DFT-PBEsol predicts that the (100) surface of Hf2CN (space group P4/nmm) (6.4 Å film) has an electronic density of states near the Fermi level (within about 0.2 eV) of 0.547 states/eV per atom.

WC predicts that ZrNiAl-type ScRuSi has an electronic density of states near the Fermi level (within about 0.4 eV) of 0.308 states/eV per atom.

PET-MAD-S 1.6 (machine-learned potential) predicts that La<sub>5</sub>TlSe<sub>2</sub>S<sub>2</sub> (space group Cm) has a ΔH<sub>f</sub> of -1.96 eV atom⁻¹.

revTPSS predicts that MnVB<sub>6</sub> (space group Cm) has a magnetic moment per atom of 0.12 μB/atom.

DFT (LDA) gives the (100) surface of FeCo3 (space group I4/mmm) (5.2 Å film) a magnetic moment per atom of 1.97 μB/atom.

DFT-r2SCAN gives the (10-10) surface of SnSiGe2 (space group P-3m1) (3.6 Å film, hydrogen-capped) a conduction band minimum below the vacuum level of 3.47 eV.

DSH gives neutral antisite Mg on the Ru sublattice in Mg<sub>2</sub>RuH<sub>6</sub> (space group Fm-3m) (72-atom host supercell) a calculated largest spacing between adjacent energy levels near the Fermi level of 4.589 eV and a calculated E<sub>LUMO</sub> − E<sub>HOMO</sub> of 4.589 eV.

DFT-PBEsol gives Zn substituting for Pd (site 3 of 4) in Pd20Te7 (space group R-3) (1 in 20) a substitutional energy of 0.03 eV.

DFT-PBEsol predicts that RhAsP (space group P2<sub>1</sub>/c) has a strong-absorption onset (α = 10 μm⁻¹) of 1.113 eV, a R(589 nm) of 49.55 %, an index of refraction at 589 nm of 5.149, an extinction coefficient κ (λ = 589 nm) of 1.735, an index of refraction at 193 nm of 1.515 and an extinction coefficient κ (λ = 193 nm) of 2.394.

DFT-PBEsol predicts that Rb<sub>2</sub>ZrCl<sub>4</sub>Br<sub>2</sub>(101) (space group I4/m) (film 17.9 angstroms in thickness) has an IP of 6.65 eV.

DFT-PBEsol gives LaHg<sub>2</sub> (space group P6/mmm) a V/N of 25.2 Å^3/atom. Experimentally, it has a volume of 25.83 Å³/atom (diffraction).

DFT-r2SCAN predicts that Ag<sub>2</sub>In (space group P-62m) (remark: doubtful: the k-mesh, or the interpolation on it, may be too coarse) has an electronic density of states near the Fermi level (within about 0.4 eV) of 0.285 states/eV per atom.